Computed values

crystal  space group  system  method  remark  vacuum work function [eV]  lab value
bcc elemental chromium(111) slab  -  7.3 Å thick film  r2SCAN+rVV10  -  4.33  Cr (Im-3m): work function 4.5 eV (approximate)
tetragonal tungsten silicide(110) slab  -  11.3 Å thick film  PBEsol  -  4.39  WSi2 (I4/mmm): work function 4.62 eV
Pt2GeSi  -  (100) film, thickness t ≈ 7 Å (ordered-cell indices), Sn substitution at the outermost Ge sites  PBEsol  -  4.78  -
bcc Fe  Im-3m  (111) surface, 4.9 Å film  PBE  -  3.93  work function 4.81 eV ((111) face)
TiZrSi2(100) slab  Pmn2_1  7.4 Å thick film  rev-vdW-DF2  -  3.97  -
pyrite-type gold diantimonide(001) slab  -  13.6 Å thick film  r2SCAN+D4  -  4.49  -
NiRuGeSi(001) slab  P2_1  9.5 Å thick film  PBE  -  4.66  -
gallium monotelluride  -  substitutional Si on the Ga site (Si_{Ga}) (site 2 of 3) in a sheet, 8.33% Si-doped  LDA  doubtful  3.53  -
InScYN3(100) slab  Imm2  8.4 Å thick film  r2SCAN  -  3.69  -
NiTiSi2(001) slab  Pmmn  14.5 Å thick film  PBEsol  -  3.62  -
face-centered cubic cobalt metal(110) slab  -  3.7 Å thick film  PBE  -  4.34  Co (fcc, Fm-3m): work function 5 eV
fcc titanium(111) slab  -  14.2 Å thick film  PBE  -  4.48  Ti (P63/mmc): work function 4.1 eV (approximate value, photoelectric threshold)